Experimentally, unstrained Ge (Fd-3m) has a volume of 22.63 Å³/atom (298 K, diffraction). Within Tersoff (force field), 4H-Ge in P63/mmc (-1.5% biaxial strain in the (0001) plane) is found to have a volume of 22.1 Å^3/atom.
Within DFT-r2SCAN, TiVO4 in I-4m2 (started as Pmn21) (remark: doubtful: it includes the strain energy of another functional's geometry) is found to have a ΔHf of -2.96 eV per atom.
Ba1 Bi1 Cd1 F1 in P4/nmm (+1% uniaxial strain parallel to [001]) was studied in PET-MAD-S 1.6 (machine-learned potential), where its lowest q = 0 optical phonon frequency ν_opt (minus sign if imaginary) equals 42.76 cm-1.
Ni2 Si1 in I4/mmm (in the Pt2Si lattice) was studied in DFT-PBE, where its N(E) within ~0.2 eV of EF equals 0.679 states/eV per atom, its Fermi velocity averaged over the Fermi surface equals 4.621 10⁵ m/s and its largest atomic spin magnetic moment equals 0.000 Bohr magnetons.
Within CHGNet 0.3.0 (machine-learned potential), Cu1 H1 in P63mc (+1% (10-10) biaxial strain) is found to have an elastic strain energy of 0.387 meV atom⁻¹ and a mean in-plane stress σ∥ (positive = tensile) of 0.657 GPa.
As2 Ga5 P3 in Imm2 was studied in DFT-PBEsol, where its harmonic average of the effective mass of holes over crystal directions equals 0.161 m_e, its Hill shear modulus equals 48.98 GPa, its Young's modulus E in the Hill approximation equals 121.6 GPa, its Poisson's ratio (Voigt–Reuss–Hill average) equals 0.241 and its calculated Vickers hardness (empirical relation) equals 7.395 GPa.
Within optB88-vdW, 1T-HfSe2 in P-3m1 (remark: without LO-TO splitting) is found to have a top zone-centre optical mode of 220 cm-1.
Within MS2, Co1 Ge1 Pt1 Si1 in Pmm2 (remark: doubtful) is found to have a spin polarization P close to the Fermi level of -33.89 %.
As measured, unstrained Al1 Na3 P2 (Ibam) has a volume of 22.63 Å³/atom (diffraction). Within DFT-r2SCAN, Al1 Na3 P2 in C2/c (-4.5% (001) biaxial strain) is found to have a volume of 20.9 Å^3/atom.
Cd1 Mg1 Te3 Zn1 in P3m1 was studied in DFT-r2SCAN, where its harmonic average of the effective mass of holes over crystal directions equals 0.301 m_e.
Within HSE06@PBE, Cs2 N2 Te1 Zn3 in P6/mmm is found to have a calculated band gap Eg of 0.96 eV.
Within DFT-HSE06, Al2 As1 Bi1 in R3m is found to have a calculated Eg (direct) of 0.395 eV.
As measured, PdSn4 (Ccce) has a volume of 23.55 Å³/atom (diffraction). Within PET-OMat-S (machine-learned potential), PdSn4 in Ccce is found to have a volume of 24.9 Å^3/atom.
Ti2NbN3 in C2/m (C2/m order with 44% unlike pairs) was studied in rev-vdW-DF2 (remark: doubtful: it includes the strain energy of another functional's geometry), where its ΔE relative to the C2/m ordered structure (50% unlike pairs) equals -7.155 meV atom⁻¹.
Al6 As2 P1 Sb3 in P3m1 (ε_biax = +2.25% in the (0001) plane, all other strains zero) was studied in PBE0, where its calculated Eg (direct) equals 1.683 eV.
Mg3CdO4 in Pm-3m (on the lattice of Mg3NiO4) was studied in DFT-r2SCAN, where its calculated band gap Eg equals 2.31 eV.
Within DFT-PBE, Pb2SnTiO6 in P4/mmm is found to have a density of 8.506 g cm⁻³, a nearest-neighbor distance averaged over all atoms of 2.164 Å, a unit-cell parameter a of 5.706 Å, a c lattice constant of 4.059 Å and an average distance from the Sn site to its 6 nearest neighbors of 2.053 Å.
Within HSE06@PBE, Ag2 Br4 Pd1 in P4/mmm (in the K2PdBr4 lattice) is found to have a calculated band gap Eg of 2.22 eV.
Ga1 O3 Sc1 in R3c (in the InGaO3 lattice) was studied in DFT (LDA), where its calculated Eg (direct) equals 3.432 eV.
SnGe in F-43m was studied in r²SCAN+SOC, where its N(E) within ~0.2 eV of EF equals 0.017 states/eV per atom.
Within DFT-PBE, Bi1 Mn1 O2 S1 in P4mm is found to have a N(E) within ~0.2 eV of EF of 0.135 states/eV per atom, a spin polarization P close to the Fermi level of 100 % and a largest atomic spin magnetic moment of 3.185 Bohr magnetons.
Within MACE-MPA-0 (machine-learned potential), Hf3 N5 V2 in R-3m (remark: without LO-TO splitting) is found to have a top zone-centre optical mode of 481 cm-1.
Within DFT-PBEsol, C2 Nb1 Zr1 in P3m1 is found to have a N(E) within ~0.4 eV of EF of 0.313 states/eV per atom.
Cs2ScTlCl6 in Fm-3m was studied in DFT (LDA), where its volume equals 30.8 Å^3/atom.
Experimentally, Cu2S (P43212) has a volume of 15.02 Å³/atom (diffraction). Within SevenNet-l3i5 (machine-learned potential), antifluorite Cu2S is found to have a volume of 14.3 Å^3/atom.
Within DFT-PBEsol, Nb3 O8 W1 in Immm (at 20 GPa) is found to have a unit-cell parameter a of 5.515 Å, a unit-cell parameter b of 6.835 Å, a c lattice constant of 6.852 Å, a density of 7.593 g cm⁻³, a nearest-neighbor distance averaged over all atoms of 1.949 Å and a shortest Nb–neighbor distance in the first coordination shell of 1.947 Å.
A sheet of BiSb3Te6 was studied in optB88-vdW, where its electron affinity equals 4.52 eV.
Al1 Nb3 Pt1 Ta3 in R3 was studied in DFT-r2SCAN, where its N(E) within ~0.2 eV of EF equals 1.194 states/eV per atom.
Hg1 Lu1 V1 in Fmm2 (-1% (010) biaxial strain) was studied in DFT-PBEsol, where its maximum first-shell Lu–neighbour separation r_max equals 3.507 Å and its lattice strain perpendicular to the (010) planes equals 0.481 %.
When RuSi (P213) is measured, the band gap is 0.31 eV (activated resistivity). Within PBE0, B20 RuSi (remark: doubtful: the step to a band edge, which was taken from another method's bands, may not hold here) is found to have a calculated band gap Eg of 1.34 eV.
Within PET-OMat-S (machine-learned potential), C2 Mo1 Si1 in P3m1 (+1.5% (0001) biaxial strain) is found to have a volume of 11.8 Å^3/atom.
Measurements on BaSnP2O8 (C2/m) find an optical gap of 3.65 eV (UV absorption edge, UV-Vis absorption). Within HSEsol, BaSnP2O8 in C2/m is found to have a calculated band gap Eg of 5.75 eV.